Simulation summary

Boltzmann equation in PET-MAD, on a structure that the potential relaxed and DFT didn't predicts that monoclinic Na$_{2}$Mg$_{2}$Si$_{5}$O$_{13}$ in C2/m, monoclinic (temperature: 300) has an off-diagonal fraction κ$_{OD}$/κ$_{L}$ at 300 K (phonon Boltzmann transport, MLFF) of 49.00 %, a proportion of heat-carrying phonon scattering due to 4-phonon interactions at 300 K (Peierls-Boltzmann equation, machine-learning force field) of 9.0 %, a κ-weighted median phonon MFP (MLIP, BTE, 300 K) of 2.0 nm, a κ$_{ph}$(300 K) along a from Boltzmann transport with a machine-learned force field of 1.32 W m⁻¹ K⁻¹, a κ$_{L}$ along b at 300 K (BTE, MLIP) of 1.93 W m⁻¹ K⁻¹ and a c-axis κ$_{lat}$ at 300 K from Boltzmann transport with a machine-learned force field of 1.73 W m⁻¹ K⁻¹.

Boltzmann equation in PET-MAD, on a structure that the potential relaxed and DFT didn't gives orthorhombic ZnSiN2 in Pna21 (temperature: 300) an off-diagonal fraction κ$_{OD}$/κ$_{L}$ at 300 K (phonon Boltzmann transport, MLFF) of 0.47 %, a proportion of heat-carrying phonon scattering due to 4-phonon interactions at 300 K (Peierls-Boltzmann equation, machine-learning force field) of 3.0 %, a κ-weighted median phonon MFP (MLIP, BTE, 300 K) of 606.2 nm, a κ$_{ph}$(300 K) along a from Boltzmann transport with a machine-learned force field of 53.69 W m⁻¹ K⁻¹, a κ$_{L}$ along b at 300 K (BTE, MLIP) of 47.75 W m⁻¹ K⁻¹ and a c-axis κ$_{lat}$ at 300 K from Boltzmann transport with a machine-learned force field of 49.70 W m⁻¹ K⁻¹.

Boltzmann equation in PET-MAD, on a structure that the potential relaxed and DFT didn't gives wolframite indium niobate (temperature: 300) an off-diagonal fraction κ$_{OD}$/κ$_{L}$ at 300 K (phonon Boltzmann transport, MLFF) of 4.48 %, a proportion of heat-carrying phonon scattering due to 4-phonon interactions at 300 K (Peierls-Boltzmann equation, machine-learning force field) of 4.7 %, a κ-weighted median phonon MFP (MLIP, BTE, 300 K) of 33.4 nm, a κ$_{ph}$(300 K) along a from Boltzmann transport with a machine-learned force field of 8.93 W m⁻¹ K⁻¹, a κ$_{L}$ along b at 300 K (BTE, MLIP) of 6.27 W m⁻¹ K⁻¹ and a c-axis κ$_{lat}$ at 300 K from Boltzmann transport with a machine-learned force field of 12.61 W m⁻¹ K⁻¹.

Boltzmann equation in PET-MAD, on a structure that the potential relaxed and DFT didn't gives CuPt-ordered GaAlAs$_{2}$ (temperature: 300) an off-diagonal fraction κ$_{OD}$/κ$_{L}$ at 300 K (phonon Boltzmann transport, MLFF) of 0.19 %, a proportion of heat-carrying phonon scattering due to 4-phonon interactions at 300 K (Peierls-Boltzmann equation, machine-learning force field) of 11.2 %, a κ-weighted median phonon MFP (MLIP, BTE, 300 K) of 183.7 nm, a κ$_{ph}$(300 K) along a from Boltzmann transport with a machine-learned force field of 42.47 W m⁻¹ K⁻¹, a κ$_{L}$ along b at 300 K (BTE, MLIP) of 42.47 W m⁻¹ K⁻¹ and a c-axis κ$_{lat}$ at 300 K from Boltzmann transport with a machine-learned force field of 35.25 W m⁻¹ K⁻¹. In the lab, Al0.5Ga0.5As (alloy, F-43m) shows a thermal conductivity of 11 W/(m K) (alloy).

Boltzmann equation in PET-OMAD, on a structure that the potential relaxed and DFT didn't gives orthorhombic BaZrTe$_{3}$ in Pnma, orthorhombic (temperature: 300, grain: 20) an off-diagonal fraction κ$_{OD}$/κ$_{L}$ at 300 K (phonon Boltzmann transport, MLFF) of 33.38 %, a proportion of heat-carrying phonon scattering due to 4-phonon interactions at 300 K (Peierls-Boltzmann equation, machine-learning force field) of 12.2 %, a κ-weighted median phonon MFP (MLIP, BTE, 300 K) of 3.0 nm, a κ$_{ph}$(300 K) along a from Boltzmann transport with a machine-learned force field of 0.89 W m⁻¹ K⁻¹, a κ$_{L}$ along b at 300 K (BTE, MLIP) of 1.22 W m⁻¹ K⁻¹ and a c-axis κ$_{lat}$ at 300 K from Boltzmann transport with a machine-learned force field of 0.72 W m⁻¹ K⁻¹.

Boltzmann equation in PET-MAD, on a structure that the potential relaxed and DFT didn't predicts that tetragonal silver gallium sulfide in I$\bar{4}$2d, tetragonal (temperature: 300) has an off-diagonal fraction κ$_{OD}$/κ$_{L}$ at 300 K (phonon Boltzmann transport, MLFF) of 13.49 %, a proportion of heat-carrying phonon scattering due to 4-phonon interactions at 300 K (Peierls-Boltzmann equation, machine-learning force field) of 29.9 %, a κ-weighted median phonon MFP (MLIP, BTE, 300 K) of 9.2 nm, a κ$_{ph}$(300 K) along a from Boltzmann transport with a machine-learned force field of 0.96 W m⁻¹ K⁻¹, a κ$_{L}$ along b at 300 K (BTE, MLIP) of 0.96 W m⁻¹ K⁻¹ and a c-axis κ$_{lat}$ at 300 K from Boltzmann transport with a machine-learned force field of 0.82 W m⁻¹ K⁻¹. Experimentally, AgGaS2 (I-42d) has a thermal conductivity of 1.5 W/(m K) (in the basal plane, 293 K) and a thermal conductivity of 1.4 W/(m K) (along c, 293 K).

Boltzmann equation in PET-MAD, on a structure that the potential relaxed and DFT didn't gives tetragonal zinc silicon arsenide in I$\bar{4}$2d, tetragonal (temperature: 300) an off-diagonal fraction κ$_{OD}$/κ$_{L}$ at 300 K (phonon Boltzmann transport, MLFF) of 0.72 %, a proportion of heat-carrying phonon scattering due to 4-phonon interactions at 300 K (Peierls-Boltzmann equation, machine-learning force field) of 10.3 %, a κ-weighted median phonon MFP (MLIP, BTE, 300 K) of 252.5 nm, a κ$_{ph}$(300 K) along a from Boltzmann transport with a machine-learned force field of 25.20 W m⁻¹ K⁻¹, a κ$_{L}$ along b at 300 K (BTE, MLIP) of 25.20 W m⁻¹ K⁻¹ and a c-axis κ$_{lat}$ at 300 K from Boltzmann transport with a machine-learned force field of 23.02 W m⁻¹ K⁻¹. In the lab, it shows a thermal conductivity of 14 W/(m K) (298 K).

Boltzmann equation in PET-MAD, on a structure that the potential relaxed and DFT didn't predicts that rhombohedral Ca$_{4}$HgSe$_{5}$ in R3m, rhombohedral (temperature: 300) has an off-diagonal fraction κ$_{OD}$/κ$_{L}$ at 300 K (phonon Boltzmann transport, MLFF) of 7.67 %, a proportion of heat-carrying phonon scattering due to 4-phonon interactions at 300 K (Peierls-Boltzmann equation, machine-learning force field) of 19.0 %, a κ-weighted median phonon MFP (MLIP, BTE, 300 K) of 10.4 nm, a κ$_{ph}$(300 K) along a from Boltzmann transport with a machine-learned force field of 2.07 W m⁻¹ K⁻¹, a κ$_{L}$ along b at 300 K (BTE, MLIP) of 2.07 W m⁻¹ K⁻¹ and a c-axis κ$_{lat}$ at 300 K from Boltzmann transport with a machine-learned force field of 0.68 W m⁻¹ K⁻¹.

Boltzmann equation in PET-MAD, on a structure that the potential relaxed and DFT didn't predicts that SrZn2N2 in P-3m1 (temperature: 300, grain: 1) has an off-diagonal fraction κ$_{OD}$/κ$_{L}$ at 300 K (phonon Boltzmann transport, MLFF) of 2.63 %, a proportion of heat-carrying phonon scattering due to 4-phonon interactions at 300 K (Peierls-Boltzmann equation, machine-learning force field) of 7.1 %, a κ-weighted median phonon MFP (MLIP, BTE, 300 K) of 27.6 nm, a κ$_{ph}$(300 K) along a from Boltzmann transport with a machine-learned force field of 8.59 W m⁻¹ K⁻¹, a κ$_{L}$ along b at 300 K (BTE, MLIP) of 8.59 W m⁻¹ K⁻¹ and a c-axis κ$_{lat}$ at 300 K from Boltzmann transport with a machine-learned force field of 9.17 W m⁻¹ K⁻¹.

Boltzmann equation in PET-MAD, on a structure that the potential relaxed and DFT didn't predicts that orthorhombic magnesium germanium nitride in Pna2$_{1}$, orthorhombic (temperature: 300) has an off-diagonal fraction κ$_{OD}$/κ$_{L}$ at 300 K (phonon Boltzmann transport, MLFF) of 0.38 %, a proportion of heat-carrying phonon scattering due to 4-phonon interactions at 300 K (Peierls-Boltzmann equation, machine-learning force field) of 1.7 %, a κ-weighted median phonon MFP (MLIP, BTE, 300 K) of 263.9 nm, a κ$_{ph}$(300 K) along a from Boltzmann transport with a machine-learned force field of 61.13 W m⁻¹ K⁻¹, a κ$_{L}$ along b at 300 K (BTE, MLIP) of 59.90 W m⁻¹ K⁻¹ and a c-axis κ$_{lat}$ at 300 K from Boltzmann transport with a machine-learned force field of 67.65 W m⁻¹ K⁻¹.

Boltzmann equation in PET-MAD, on a structure that the potential relaxed and DFT didn't predicts that cubic beryllium sulfide in F$\bar{4}$3m, cubic (temperature: 300) has an off-diagonal fraction κ$_{OD}$/κ$_{L}$ at 300 K (phonon Boltzmann transport, MLFF) of 0.62 %, a proportion of heat-carrying phonon scattering due to 4-phonon interactions at 300 K (Peierls-Boltzmann equation, machine-learning force field) of 5.6 %, a κ-weighted median phonon MFP (MLIP, BTE, 300 K) of 205.3 nm, a κ$_{ph}$(300 K) along a from Boltzmann transport with a machine-learned force field of 164.04 W m⁻¹ K⁻¹, a κ$_{L}$ along b at 300 K (BTE, MLIP) of 164.04 W m⁻¹ K⁻¹ and a c-axis κ$_{lat}$ at 300 K from Boltzmann transport with a machine-learned force field of 164.04 W m⁻¹ K⁻¹.

Boltzmann equation in PET-OMat, on a structure that the potential relaxed and DFT didn't gives tetragonal MgMnTe$_{2}$ in I$\bar{4}$2d, tetragonal (temperature: 300) an off-diagonal fraction κ$_{OD}$/κ$_{L}$ at 300 K (phonon Boltzmann transport, MLFF) of 1.34 %, a proportion of heat-carrying phonon scattering due to 4-phonon interactions at 300 K (Peierls-Boltzmann equation, machine-learning force field) of 26.7 %, a κ-weighted median phonon MFP (MLIP, BTE, 300 K) of 296.5 nm, a κ$_{ph}$(300 K) along a from Boltzmann transport with a machine-learned force field of 10.43 W m⁻¹ K⁻¹, a κ$_{L}$ along b at 300 K (BTE, MLIP) of 10.43 W m⁻¹ K⁻¹ and a c-axis κ$_{lat}$ at 300 K from Boltzmann transport with a machine-learned force field of 10.52 W m⁻¹ K⁻¹.

Boltzmann equation in PET-MAD, on a structure that the potential relaxed and DFT didn't gives Cd4ZnTe5 in I-4 (temperature: 300) an off-diagonal fraction κ$_{OD}$/κ$_{L}$ at 300 K (phonon Boltzmann transport, MLFF) of 2.59 %, a proportion of heat-carrying phonon scattering due to 4-phonon interactions at 300 K (Peierls-Boltzmann equation, machine-learning force field) of 22.3 %, a κ-weighted median phonon MFP (MLIP, BTE, 300 K) of 167.3 nm, a κ$_{ph}$(300 K) along a from Boltzmann transport with a machine-learned force field of 4.61 W m⁻¹ K⁻¹, a κ$_{L}$ along b at 300 K (BTE, MLIP) of 4.61 W m⁻¹ K⁻¹ and a c-axis κ$_{lat}$ at 300 K from Boltzmann transport with a machine-learned force field of 4.45 W m⁻¹ K⁻¹.

Boltzmann equation in PET-OMat, on a structure that the potential relaxed and DFT didn't gives trigonal SrMg$_{2}$Sb$_{2}$ in P$\bar{3}$m1, trigonal (temperature: 300) an off-diagonal fraction κ$_{OD}$/κ$_{L}$ at 300 K (phonon Boltzmann transport, MLFF) of 1.39 %, a proportion of heat-carrying phonon scattering due to 4-phonon interactions at 300 K (Peierls-Boltzmann equation, machine-learning force field) of 13.2 %, a κ-weighted median phonon MFP (MLIP, BTE, 300 K) of 31.7 nm, a κ$_{ph}$(300 K) along a from Boltzmann transport with a machine-learned force field of 5.38 W m⁻¹ K⁻¹, a κ$_{L}$ along b at 300 K (BTE, MLIP) of 5.38 W m⁻¹ K⁻¹ and a c-axis κ$_{lat}$ at 300 K from Boltzmann transport with a machine-learned force field of 5.29 W m⁻¹ K⁻¹.

Boltzmann equation in PET-MAD, on a structure that the potential relaxed and DFT didn't predicts that tetragonal cadmium gallium telluride in I$\bar{4}$, tetragonal (temperature: 300) has an off-diagonal fraction κ$_{OD}$/κ$_{L}$ at 300 K (phonon Boltzmann transport, MLFF) of 0.98 %, a proportion of heat-carrying phonon scattering due to 4-phonon interactions at 300 K (Peierls-Boltzmann equation, machine-learning force field) of 9.6 %, a κ-weighted median phonon MFP (MLIP, BTE, 300 K) of 89.9 nm, a κ$_{ph}$(300 K) along a from Boltzmann transport with a machine-learned force field of 3.41 W m⁻¹ K⁻¹, a κ$_{L}$ along b at 300 K (BTE, MLIP) of 3.41 W m⁻¹ K⁻¹ and a c-axis κ$_{lat}$ at 300 K from Boltzmann transport with a machine-learned force field of 4.13 W m⁻¹ K⁻¹.

Boltzmann equation in PET-MAD, on a structure that the potential relaxed and DFT didn't gives rhombohedral rhodium(III) oxide in R$\bar{3}$c, rhombohedral (temperature: 300) an off-diagonal fraction κ$_{OD}$/κ$_{L}$ at 300 K (phonon Boltzmann transport, MLFF) of 0.35 %, a proportion of heat-carrying phonon scattering due to 4-phonon interactions at 300 K (Peierls-Boltzmann equation, machine-learning force field) of 1.9 %, a κ-weighted median phonon MFP (MLIP, BTE, 300 K) of 170.7 nm, a κ$_{ph}$(300 K) along a from Boltzmann transport with a machine-learned force field of 63.51 W m⁻¹ K⁻¹, a κ$_{L}$ along b at 300 K (BTE, MLIP) of 63.51 W m⁻¹ K⁻¹ and a c-axis κ$_{lat}$ at 300 K from Boltzmann transport with a machine-learned force field of 59.83 W m⁻¹ K⁻¹.

Boltzmann equation in PET-MAD, on a structure that the potential relaxed and DFT didn't predicts that Ca2PF in Pnma (temperature: 300, grain: 20) has an off-diagonal fraction κ$_{OD}$/κ$_{L}$ at 300 K (phonon Boltzmann transport, MLFF) of 10.77 %, a proportion of heat-carrying phonon scattering due to 4-phonon interactions at 300 K (Peierls-Boltzmann equation, machine-learning force field) of 9.6 %, a κ-weighted median phonon MFP (MLIP, BTE, 300 K) of 8.9 nm, a κ$_{ph}$(300 K) along a from Boltzmann transport with a machine-learned force field of 3.54 W m⁻¹ K⁻¹, a κ$_{L}$ along b at 300 K (BTE, MLIP) of 4.26 W m⁻¹ K⁻¹ and a c-axis κ$_{lat}$ at 300 K from Boltzmann transport with a machine-learned force field of 2.82 W m⁻¹ K⁻¹.

Boltzmann equation in PET-MAD, on a structure that the potential relaxed and DFT didn't predicts that tetragonal AgAlSnSe$_{4}$ in I$\bar{4}$, tetragonal (temperature: 300) has an off-diagonal fraction κ$_{OD}$/κ$_{L}$ at 300 K (phonon Boltzmann transport, MLFF) of 2.42 %, a proportion of heat-carrying phonon scattering due to 4-phonon interactions at 300 K (Peierls-Boltzmann equation, machine-learning force field) of 17.2 %, a κ-weighted median phonon MFP (MLIP, BTE, 300 K) of 84.4 nm, a κ$_{ph}$(300 K) along a from Boltzmann transport with a machine-learned force field of 2.33 W m⁻¹ K⁻¹, a κ$_{L}$ along b at 300 K (BTE, MLIP) of 2.33 W m⁻¹ K⁻¹ and a c-axis κ$_{lat}$ at 300 K from Boltzmann transport with a machine-learned force field of 2.64 W m⁻¹ K⁻¹.

Boltzmann equation in PET-MAD, on a structure that the potential relaxed and DFT didn't predicts that B20 RuGe in P213 (temperature: 300) has an off-diagonal fraction κ$_{OD}$/κ$_{L}$ at 300 K (phonon Boltzmann transport, MLFF) of 2.90 %, a proportion of heat-carrying phonon scattering due to 4-phonon interactions at 300 K (Peierls-Boltzmann equation, machine-learning force field) of 7.0 %, a κ-weighted median phonon MFP (MLIP, BTE, 300 K) of 25.2 nm, a κ$_{ph}$(300 K) along a from Boltzmann transport with a machine-learned force field of 6.51 W m⁻¹ K⁻¹, a κ$_{L}$ along b at 300 K (BTE, MLIP) of 6.51 W m⁻¹ K⁻¹ and a c-axis κ$_{lat}$ at 300 K from Boltzmann transport with a machine-learned force field of 6.51 W m⁻¹ K⁻¹.

Boltzmann equation in PET-MAD, on a structure that the potential relaxed and DFT didn't predicts that orthorhombic Mg$_{3}$MoN$_{4}$ in Pmn2$_{1}$, orthorhombic (temperature: 300, grain: 20) has an off-diagonal fraction κ$_{OD}$/κ$_{L}$ at 300 K (phonon Boltzmann transport, MLFF) of 0.80 %, a proportion of heat-carrying phonon scattering due to 4-phonon interactions at 300 K (Peierls-Boltzmann equation, machine-learning force field) of 3.1 %, a κ-weighted median phonon MFP (MLIP, BTE, 300 K) of 145.8 nm, a κ$_{ph}$(300 K) along a from Boltzmann transport with a machine-learned force field of 40.19 W m⁻¹ K⁻¹, a κ$_{L}$ along b at 300 K (BTE, MLIP) of 30.51 W m⁻¹ K⁻¹ and a c-axis κ$_{lat}$ at 300 K from Boltzmann transport with a machine-learned force field of 39.24 W m⁻¹ K⁻¹.

Boltzmann equation in PET-MAD, on a structure that the potential relaxed and DFT didn't gives rhombohedral Mg$_{2}$InSbO$_{6}$ in R3, rhombohedral (temperature: 300) an off-diagonal fraction κ$_{OD}$/κ$_{L}$ at 300 K (phonon Boltzmann transport, MLFF) of 1.84 %, a proportion of heat-carrying phonon scattering due to 4-phonon interactions at 300 K (Peierls-Boltzmann equation, machine-learning force field) of 3.0 %, a κ-weighted median phonon MFP (MLIP, BTE, 300 K) of 76.2 nm, a κ$_{ph}$(300 K) along a from Boltzmann transport with a machine-learned force field of 12.35 W m⁻¹ K⁻¹, a κ$_{L}$ along b at 300 K (BTE, MLIP) of 12.35 W m⁻¹ K⁻¹ and a c-axis κ$_{lat}$ at 300 K from Boltzmann transport with a machine-learned force field of 12.74 W m⁻¹ K⁻¹.

Boltzmann equation in PET-MAD, on a structure that the potential relaxed and DFT didn't gives wurtzite magnesium selenide (temperature: 300) an off-diagonal fraction κ$_{OD}$/κ$_{L}$ at 300 K (phonon Boltzmann transport, MLFF) of 0.19 %, a proportion of heat-carrying phonon scattering due to 4-phonon interactions at 300 K (Peierls-Boltzmann equation, machine-learning force field) of 19.4 %, a κ-weighted median phonon MFP (MLIP, BTE, 300 K) of 76.3 nm, a κ$_{ph}$(300 K) along a from Boltzmann transport with a machine-learned force field of 21.68 W m⁻¹ K⁻¹, a κ$_{L}$ along b at 300 K (BTE, MLIP) of 21.68 W m⁻¹ K⁻¹ and a c-axis κ$_{lat}$ at 300 K from Boltzmann transport with a machine-learned force field of 25.51 W m⁻¹ K⁻¹.

Boltzmann equation in PET-MAD, on a structure that the potential relaxed and DFT didn't predicts that monoclinic In$_{2}$AlP$_{3}$ in Pc, monoclinic (temperature: 300) has an off-diagonal fraction κ$_{OD}$/κ$_{L}$ at 300 K (phonon Boltzmann transport, MLFF) of 0.57 %, a proportion of heat-carrying phonon scattering due to 4-phonon interactions at 300 K (Peierls-Boltzmann equation, machine-learning force field) of 8.8 %, a κ-weighted median phonon MFP (MLIP, BTE, 300 K) of 490.5 nm, a κ$_{ph}$(300 K) along a from Boltzmann transport with a machine-learned force field of 20.16 W m⁻¹ K⁻¹, a κ$_{L}$ along b at 300 K (BTE, MLIP) of 15.51 W m⁻¹ K⁻¹ and a c-axis κ$_{lat}$ at 300 K from Boltzmann transport with a machine-learned force field of 19.32 W m⁻¹ K⁻¹.

Boltzmann equation in PET-MAD, on a structure that the potential relaxed and DFT didn't predicts that orthorhombic calcium titanate (temperature: 300) has an off-diagonal fraction κ$_{OD}$/κ$_{L}$ at 300 K (phonon Boltzmann transport, MLFF) of 30.76 %, a proportion of heat-carrying phonon scattering due to 4-phonon interactions at 300 K (Peierls-Boltzmann equation, machine-learning force field) of 15.1 %, a κ-weighted median phonon MFP (MLIP, BTE, 300 K) of 2.8 nm, a κ$_{ph}$(300 K) along a from Boltzmann transport with a machine-learned force field of 4.72 W m⁻¹ K⁻¹, a κ$_{L}$ along b at 300 K (BTE, MLIP) of 4.56 W m⁻¹ K⁻¹ and a c-axis κ$_{lat}$ at 300 K from Boltzmann transport with a machine-learned force field of 4.19 W m⁻¹ K⁻¹. When it is measured, the thermal conductivity is 4.73 W/(m K) (317.8 K).

Boltzmann equation in PET-MAD, on a structure that the potential relaxed and DFT didn't predicts that tetragonal Ca$_{4}$Sb$_{2}$Te in I$\bar{4}$2d, tetragonal (temperature: 300) has an off-diagonal fraction κ$_{OD}$/κ$_{L}$ at 300 K (phonon Boltzmann transport, MLFF) of 14.07 %, a proportion of heat-carrying phonon scattering due to 4-phonon interactions at 300 K (Peierls-Boltzmann equation, machine-learning force field) of 6.4 %, a κ-weighted median phonon MFP (MLIP, BTE, 300 K) of 17.3 nm, a κ$_{ph}$(300 K) along a from Boltzmann transport with a machine-learned force field of 1.56 W m⁻¹ K⁻¹, a κ$_{L}$ along b at 300 K (BTE, MLIP) of 1.56 W m⁻¹ K⁻¹ and a c-axis κ$_{lat}$ at 300 K from Boltzmann transport with a machine-learned force field of 1.78 W m⁻¹ K⁻¹.

Boltzmann equation in PET-MAD, on a structure that the potential relaxed and DFT didn't predicts that monoclinic AgCdAlTe$_{3}$ in Cm, monoclinic (temperature: 300) has an off-diagonal fraction κ$_{OD}$/κ$_{L}$ at 300 K (phonon Boltzmann transport, MLFF) of 2.29 %, a proportion of heat-carrying phonon scattering due to 4-phonon interactions at 300 K (Peierls-Boltzmann equation, machine-learning force field) of 20.9 %, a κ-weighted median phonon MFP (MLIP, BTE, 300 K) of 87.0 nm, a κ$_{ph}$(300 K) along a from Boltzmann transport with a machine-learned force field of 2.44 W m⁻¹ K⁻¹, a κ$_{L}$ along b at 300 K (BTE, MLIP) of 2.55 W m⁻¹ K⁻¹ and a c-axis κ$_{lat}$ at 300 K from Boltzmann transport with a machine-learned force field of 2.43 W m⁻¹ K⁻¹.

Boltzmann equation in PET-MAD, on a structure that the potential relaxed and DFT didn't gives trigonal AlSiTe$_{3}$ in P$\bar{3}$1m, trigonal (temperature: 300) an off-diagonal fraction κ$_{OD}$/κ$_{L}$ at 300 K (phonon Boltzmann transport, MLFF) of 3.96 %, a proportion of heat-carrying phonon scattering due to 4-phonon interactions at 300 K (Peierls-Boltzmann equation, machine-learning force field) of 5.8 %, a κ-weighted median phonon MFP (MLIP, BTE, 300 K) of 49.1 nm, a κ$_{ph}$(300 K) along a from Boltzmann transport with a machine-learned force field of 6.29 W m⁻¹ K⁻¹, a κ$_{L}$ along b at 300 K (BTE, MLIP) of 6.29 W m⁻¹ K⁻¹ and a c-axis κ$_{lat}$ at 300 K from Boltzmann transport with a machine-learned force field of 0.87 W m⁻¹ K⁻¹.

Boltzmann equation in PET-MAD, on a structure that the potential relaxed and DFT didn't gives tetragonal Cd$_{4}$ZnS$_{5}$ in I$\bar{4}$, tetragonal (temperature: 300) an off-diagonal fraction κ$_{OD}$/κ$_{L}$ at 300 K (phonon Boltzmann transport, MLFF) of 1.45 %, a proportion of heat-carrying phonon scattering due to 4-phonon interactions at 300 K (Peierls-Boltzmann equation, machine-learning force field) of 24.1 %, a κ-weighted median phonon MFP (MLIP, BTE, 300 K) of 169.3 nm, a κ$_{ph}$(300 K) along a from Boltzmann transport with a machine-learned force field of 7.98 W m⁻¹ K⁻¹, a κ$_{L}$ along b at 300 K (BTE, MLIP) of 7.98 W m⁻¹ K⁻¹ and a c-axis κ$_{lat}$ at 300 K from Boltzmann transport with a machine-learned force field of 7.57 W m⁻¹ K⁻¹.

Boltzmann equation in PET-MAD, on a structure that the potential relaxed and DFT didn't predicts that cubic cadmium telluride in F$\bar{4}$3m, cubic (temperature: 300) has an off-diagonal fraction κ$_{OD}$/κ$_{L}$ at 300 K (phonon Boltzmann transport, MLFF) of 2.17 %, a proportion of heat-carrying phonon scattering due to 4-phonon interactions at 300 K (Peierls-Boltzmann equation, machine-learning force field) of 38.6 %, a κ-weighted median phonon MFP (MLIP, BTE, 300 K) of 170.7 nm, a κ$_{ph}$(300 K) along a from Boltzmann transport with a machine-learned force field of 5.41 W m⁻¹ K⁻¹, a κ$_{L}$ along b at 300 K (BTE, MLIP) of 5.41 W m⁻¹ K⁻¹ and a c-axis κ$_{lat}$ at 300 K from Boltzmann transport with a machine-learned force field of 5.41 W m⁻¹ K⁻¹. As measured, it has a thermal conductivity of 7.5 W/(m K) (300 K) and a thermal conductivity of 0.06 W/(cm K), or 6 W/(m K) (300 K).

Boltzmann equation in PET-MAD, on a structure that the potential relaxed and DFT didn't gives rhombohedral MgHgTeSe in R3m, rhombohedral (temperature: 300) an off-diagonal fraction κ$_{OD}$/κ$_{L}$ at 300 K (phonon Boltzmann transport, MLFF) of 4.22 %, a proportion of heat-carrying phonon scattering due to 4-phonon interactions at 300 K (Peierls-Boltzmann equation, machine-learning force field) of 29.1 %, a κ-weighted median phonon MFP (MLIP, BTE, 300 K) of 17.8 nm, a κ$_{ph}$(300 K) along a from Boltzmann transport with a machine-learned force field of 2.29 W m⁻¹ K⁻¹, a κ$_{L}$ along b at 300 K (BTE, MLIP) of 2.29 W m⁻¹ K⁻¹ and a c-axis κ$_{lat}$ at 300 K from Boltzmann transport with a machine-learned force field of 1.65 W m⁻¹ K⁻¹.

Boltzmann equation in PET-OMat, on a structure that the potential relaxed and DFT didn't predicts that trigonal potassium nickel(IV) periodate in P312, trigonal (temperature: 300) has an off-diagonal fraction κ$_{OD}$/κ$_{L}$ at 300 K (phonon Boltzmann transport, MLFF) of 2.00 %, a proportion of heat-carrying phonon scattering due to 4-phonon interactions at 300 K (Peierls-Boltzmann equation, machine-learning force field) of 8.0 %, a κ-weighted median phonon MFP (MLIP, BTE, 300 K) of 24.4 nm, a κ$_{ph}$(300 K) along a from Boltzmann transport with a machine-learned force field of 9.45 W m⁻¹ K⁻¹, a κ$_{L}$ along b at 300 K (BTE, MLIP) of 9.45 W m⁻¹ K⁻¹ and a c-axis κ$_{lat}$ at 300 K from Boltzmann transport with a machine-learned force field of 1.26 W m⁻¹ K⁻¹.

Boltzmann equation in PET-MAD, on a structure that the potential relaxed and DFT didn't gives tetragonal BaSrCl$_{4}$ in I4$_{1}$/amd, tetragonal (temperature: 300) an off-diagonal fraction κ$_{OD}$/κ$_{L}$ at 300 K (phonon Boltzmann transport, MLFF) of 18.00 %, a proportion of heat-carrying phonon scattering due to 4-phonon interactions at 300 K (Peierls-Boltzmann equation, machine-learning force field) of 11.0 %, a κ-weighted median phonon MFP (MLIP, BTE, 300 K) of 13.6 nm, a κ$_{ph}$(300 K) along a from Boltzmann transport with a machine-learned force field of 1.79 W m⁻¹ K⁻¹, a κ$_{L}$ along b at 300 K (BTE, MLIP) of 1.79 W m⁻¹ K⁻¹ and a c-axis κ$_{lat}$ at 300 K from Boltzmann transport with a machine-learned force field of 1.65 W m⁻¹ K⁻¹.